HSE06 predicts that tetragonal Ca2Cu2CoO2S2 in I4/mmm, #139 has a theoretical VBM–CBM gap of 0.00 eV. DD-RSH-CAM gives C4H15B11Br6Si in P-1 a theoretical minimum direct band gap of 6.709 eV. r2SCAN predicts that rhombohedral MoAlO2 in R-3m, #166 (at a pressure of 12 GPa) has a lattice constant a of 2.732 Å, a c-axis lattice parameter of 19.41 Å, a density of 6.153 g/cm³, a nearest-neighbor distance averaged over all atoms of 1.916 Å, a minimum first-shell distance around Al of 1.857 Å and a maximum first-shell bond length around aluminum of 1.857 Å. CHGNet 0.3.0 (machine-learned potential) gives monoclinic LiAs3O8 in C2/m, #12 (-1.5% equibiaxial strain in (001)) a total energy per atom referenced to zero strain of 2.864 meV/atom and a mean in-plane normal stress in the tension-positive convention of -2.319 GPa. RPA@r2SCAN gives NiAs-type ZrTe a heat of formation of -0.99 eV/atom. PBEsol predicts that rhombohedral Cd7HgS7Se in R3m, #160 (uniaxial strain ∥ [0001]: +1%) (remark: doubtful: the gap is so narrow that the bands may be crossed or inverted) has a theoretical minimum direct band gap of 0.116 eV. HSE06 predicts that orthorhombic ZrTi2Pt2NiGe3 in Imm2, #44 has a theoretical VBM–CBM gap of 1.15 eV. r2SCAN gives TaNbFe4Pt2 in P4/mmm (no spin) an atomic volume of 13.1 A^3/atom. HLE17 predicts that orthorhombic Sc4BiSe3 in Pmmm, #47 (ε = +2.4% along [010], all other strain components zero) has a D(E) averaged from about 0.2 eV below to about 0.2 eV above EF of 0.743 states/eV per atom. r2SCAN gives cubic V6NiP in Pm-3, #200 a magnetization M of 0.39 μ_B/atom. r2SCAN+D3(BJ) predicts that C10H8I2N2Pt in C2/c (at 2 GPa) (remark: without LO-TO splitting) has a top zone-centre optical mode of 3216 1/cm. WC gives monoclinic MgHg2Se3 in Cc, #9 an atomic volume of 28.7 A^3/atom. LDA (VWN) gives tetragonal Fe2ZnSi in P4/mmm, #123 a magnetization M of 0.33 μ_B/atom. r2SCAN gives tetragonal MoB in I41/amd, #141 (at a pressure of 2 GPa) a volume strain εV of -0.609 %. BLYP gives cubic Cr in Im-3m, #229 (+2.25% shear, axes [001] and [110]) a D(E) averaged from about 0.2 eV below to about 0.2 eV above EF of 0.746 states/eV per atom, a Fermi-surface average of vF of 5.120 10⁵ m/s, a total energy per atom referenced to zero strain of 0.276 meV/atom and a shear stress of 1.833 GPa. rSCAN predicts that Sn3S4Te2 in P3m1 has a D(E) averaged from about 0.2 eV below to about 0.2 eV above EF of 0.230 states/eV per atom. PET-OMat-S (machine-learned potential) gives TiS2 in Pa-3 (remark: doubtful: it includes the strain energy of another functional's geometry) an energy difference ΔE with respect to the C2/m phase of 159.9 meV/atom. LDA predicts that AlAuB4 in P6/mmm has a heat of formation of 0.25 eV/atom. OFR2 gives tetragonal La5Cu4Al in P4/mmm, #123 (remark: doubtful: it includes the strain energy of another functional's geometry) a heat of formation of -0.17 eV/atom. MACE-MPA-0 (machine-learned potential) gives hexagonal BaAl2In2O7 in P63/m, #176 (at a pressure of 4.5 GPa) a Voigt–Reuss–Hill shear modulus of 57.69 GPa, a Hill-averaged Young's modulus of 152.4 GPa, a single-crystal elastic constant C11 of 212.4 GPa, a single-crystal elastic constant C12 of 108.1 GPa, a single-crystal elastic constant C13 of 95.06 GPa and a single-crystal elastic constant C33 of 254.2 GPa. HSE06 gives triclinic MgGaAlSe2STe in P1, #1 a theoretical VBM–CBM gap of 2.89 eV. EAM (force field) predicts that TaNi3 in Pmmn (+1% uniaxial strain along [100]) has an atomic volume of 12.0 A^3/atom. Experimentally, unstrained TaNi3 (Pmmn) has a volume of 12.22 Å³/atom (diffraction). SevenNet-l3i5 (machine-learned potential) predicts that orthorhombic LaAuO3 in Ama2, #40 (constrained to the LaCuO3 lattice) has a Voigt–Reuss–Hill shear modulus of 45.53 GPa, a Hill-averaged Young's modulus of 122.8 GPa, a polycrystalline Poisson's ratio ν (Hill average) of 0.349, a polycrystalline longitudinal elastic wave velocity vl of 4.668 km s⁻¹, an aggregate shear-wave velocity VS of 2.249 km s⁻¹ and a Debye temperature from elastic wave velocities of 311.1 K. rev-vdW-DF2 gives trigonal SnReS2Se2 in P-3m1, #164 a D(E) averaged from about 0.2 eV below to about 0.2 eV above EF of 0.552 states/eV per atom, a spin polarization near the Fermi level of 59.14 % and a largest single-site spin moment (m_max) of 0.819 μ_B.